Calculated properties

L12 TiCo₃ (Pm3̄m), Ge atom occupying a Ti lattice site (GeTi), 12.5% Ge by r2SCAN meta-GGA (remark: doubtful) => unit cell dimension a 3.583 Å, average of the 12 shortest interatomic distances from the doping site 2.512 Å, atomic volume change ΔΩ/Ω0 -0.371 %
HfMoCN (P31m), In atom occupying a Mo lattice site (InMo) (3-fold site), 1 in 9 by r2SCAN meta-GGA => unit cell dimension a 5.318 Å, length of lattice vector c 5.908 Å, average of the 3 shortest interatomic distances from the doping site 2.199 Å, atomic volume change ΔΩ/Ω0 1.142 %
Ge₂N₂O (Cmc2₁), Pb atom occupying a Ge lattice site (PbGe), 1 in 12 by r2SCAN meta-GGA => unit cell dimension a 9.448 Å, b-axis lattice constant 5.823 Å, length of lattice vector c 5.182 Å, average of the 4 shortest interatomic distances from the doping site 2.087 Å, atomic volume change ΔΩ/Ω0 3.269 %
Mg₃MnN₃ (magnesium manganese nitride) (Cmcm) by r2SCAN meta-GGA => unit cell dimension a 7.752 Å, b-axis lattice constant 9.627 Å, length of lattice vector c 4.320 Å
ZrPt₂S₂Te₄ (P3m1) by r2SCAN+rVV10 => unit cell dimension a 3.845 Å, length of lattice vector c 17.08 Å
intermetallic CaYAgIn (F4̄3m) by r2SCAN meta-GGA => unit cell dimension a 7.446 Å
PtSi₃As₂ (P1), Pd atom occupying a Pt lattice site (PdPt) (site 2 of 2), 1 in 6 by r2SCAN meta-GGA => unit cell dimension a 4.980 Å, b-axis lattice constant 5.683 Å, length of lattice vector c 8.329 Å, average of the 6 shortest interatomic distances from the doping site 2.476 Å, atomic volume change ΔΩ/Ω0 0.104 %
intermetallic PtNiCu₂Al₆ (P3m1), Si atom occupying an Al lattice site (SiAl) (site 6 of 6), 1 in 24 by r2SCAN meta-GGA => unit cell dimension a 4.141 Å, length of lattice vector c 9.868 Å, average of the 11 shortest interatomic distances from the doping site 2.725 Å, atomic volume change ΔΩ/Ω0 -0.432 %
intermetallic Au₇Cu₂ (P6̄2m) by r2SCAN meta-GGA => unit cell dimension a 7.751 Å, length of lattice vector c 2.842 Å
intermetallic Mn₃Ir (Fm3̄m) by r2SCAN meta-GGA => unit cell dimension a 6.179 Å, ρ 10.05 g/cm³, avg. NN distance rNN 2.675 Å, average nearest-neighbor distance around Mn (CN = 8) 2.675 Å [measured: Mn3Ir (L12 (AuCu3 type), Pm-3m): density 11.07 g/cm³]
Al₇P₄As₃ (C2) by r2SCAN meta-GGA => unit cell dimension a 12.43 Å, b-axis lattice constant 5.558 Å, length of lattice vector c 8.785 Å
Ca₂PbSnO₆ (calcium lead tin oxide), thin film exposing the (010) face, about 12 Å thick (on the ordered crystal's own axes) by DFT (PBEsol) => unit cell dimension a 5.581 Å, b-axis lattice constant 9.771 Å, avg. NN distance rNN 2.101 Å, thickness between the outermost atoms 10.82 Å
intermetallic BaSrAu₄ (P6/mmm) by r2SCAN meta-GGA => unit cell dimension a 4.805 Å, length of lattice vector c 8.040 Å
SnGe₃O₈ (C2), Al atom occupying a Ge lattice site (AlGe) (site 2 of 2), 1 in 6 by HSE06 hybrid DFT => unit cell dimension a 7.294 Å, b-axis lattice constant 7.567 Å, length of lattice vector c 7.460 Å, average of the 4 shortest interatomic distances from the doping site 1.743 Å, atomic volume change ΔΩ/Ω0 3.358 %
Te (tellurium) (Pm3̄m) by r2SCAN meta-GGA => unit cell dimension a 3.190 Å
Ta₂W₅MoN₈ (tantalum tungsten molybdenum nitride) (P1) by r2SCAN meta-GGA => unit cell dimension a 2.877 Å, b-axis lattice constant 6.425 Å, length of lattice vector c 9.567 Å
intermetallic RhPt₂Zn (Cmmm) by r2SCAN meta-GGA => unit cell dimension a 5.516 Å, b-axis lattice constant 7.593 Å, length of lattice vector c 2.741 Å
GaAlS₃ (gallium aluminum sulfide) (Pnma) by r2SCAN meta-GGA => unit cell dimension a 9.843 Å, b-axis lattice constant 3.572 Å, length of lattice vector c 11.88 Å
LiSnAs (lithium tin arsenide) (R3̄m), Ge atom occupying an As lattice site (GeAs), 25% Ge by r2SCAN meta-GGA => unit cell dimension a 4.181 Å, length of lattice vector c 26.29 Å, average of the 7 shortest interatomic distances from the doping site 2.669 Å, atomic volume change ΔΩ/Ω0 -0.518 %
Ir₃Si (iridium silicide) (I4/mcm), Bi atom occupying a Si lattice site (BiSi), 1 in 8 by r2SCAN meta-GGA => unit cell dimension a 5.269 Å, length of lattice vector c 8.120 Å, average of the 8 shortest interatomic distances from the doping site 2.683 Å, atomic volume change ΔΩ/Ω0 2.722 %
Ge₅S₂SeTe₂ (Cm) by DFT (PBEsol) => unit cell dimension a 28.78 Å, b-axis lattice constant 3.955 Å, length of lattice vector c 4.135 Å, ρ 5.394 g/cm³, avg. NN distance rNN 2.588 Å, cell angle beta (conventional cell) 95.12 degrees
CuFeSb (copper iron antimonide) (R3̄m), Li atom occupying a Cu lattice site (LiCu) (6-fold site), 1 in 8 by DFT (PBEsol) => unit cell dimension a 4.060 Å, length of lattice vector c 19.68 Å, average of the 6 shortest interatomic distances from the doping site 2.473 Å, atomic volume change ΔΩ/Ω0 0.285 %
intermetallic Fe₃CoPt₄ (P4/mmm) by r2SCAN meta-GGA => unit cell dimension a 2.715 Å, length of lattice vector c 14.95 Å, ρ 15.17 g/cm³, avg. NN distance rNN 2.675 Å, min. internuclear distance 2.659 Å
melilite-type distrontium magnesium disilicate, Ca atom occupying a Mg lattice site (CaMg), 1 in 4 by HSE06 hybrid DFT => unit cell dimension a 8.102 Å, length of lattice vector c 5.191 Å, average of the 4 shortest interatomic distances from the doping site 2.177 Å, atomic volume change ΔΩ/Ω0 2.358 %
USb₂O₆ (C2/m) by r2SCAN+D3(BJ) => unit cell dimension a 13.57 Å, b-axis lattice constant 3.978 Å, length of lattice vector c 5.090 Å, ρ 7.194 g/cm³, avg. NN distance rNN 1.935 Å, cell angle beta (conventional cell) 104.0 degrees [measured: a = 13.49, b = 4.003, c = 5.142 Å (crystal structure determination, on the paper's own axes)]
Ba₂SrFeO₆ (barium strontium iron oxide) (I4/m), N atom occupying an O lattice site (NO) (site 1 of 2), 1 in 24 by DFT (PBEsol) => unit cell dimension a 5.896 Å, length of lattice vector c 8.405 Å, average nearest-neighbor distance at the doped site 1.850 Å, atomic volume change ΔΩ/Ω0 0.439 %
intermetallic Ca₂Mg₅Y (I4/mmm) by r2SCAN meta-GGA => unit cell dimension a 5.378 Å, length of lattice vector c 15.41 Å, ρ 2.165 g/cm³, avg. NN distance rNN 3.253 Å, min. internuclear distance 3.216 Å
AgIn₂Po₃At (P1), Al atom occupying an In lattice site (AlIn) (next to 4 Po), 1 in 8 by DFT (PBEsol) => unit cell dimension a 4.536 Å, b-axis lattice constant 7.763 Å, length of lattice vector c 7.945 Å, average of the 4 shortest interatomic distances from the doping site 2.738 Å, atomic volume change ΔΩ/Ω0 -1.296 %
intermetallic ScAgGa (P31m), Cu atom occupying an Ag lattice site (CuAg) (next to 3 Ga and 6 Sc), 1 in 9 by r2SCAN meta-GGA => unit cell dimension a 7.385 Å, length of lattice vector c 3.447 Å, average of the 9 shortest interatomic distances from the doping site 2.725 Å, atomic volume change ΔΩ/Ω0 -1.256 %
Na₅CuO₂S (P4/mmm), Ag atom occupying a Cu lattice site (AgCu), 1 in 4 by r2SCAN meta-GGA => unit cell dimension a 4.508 Å, length of lattice vector c 8.226 Å, average of the 2 shortest interatomic distances from the doping site 1.990 Å, atomic volume change ΔΩ/Ω0 1.293 %
intermetallic BaAg₃In (I4mm) by r2SCAN meta-GGA => unit cell dimension a 5.071 Å, length of lattice vector c 10.18 Å, ρ 7.301 g/cm³, avg. NN distance rNN 2.931 Å, min. internuclear distance 2.757 Å
TeAsI (C2/m), P atom occupying an As lattice site (PAs), 1 in 12 by r2SCAN+D3(BJ) => unit cell dimension a 13.79 Å, b-axis lattice constant 4.051 Å, length of lattice vector c 9.088 Å, average of the 5 shortest interatomic distances from the doping site 2.824 Å, atomic volume change ΔΩ/Ω0 -0.509 %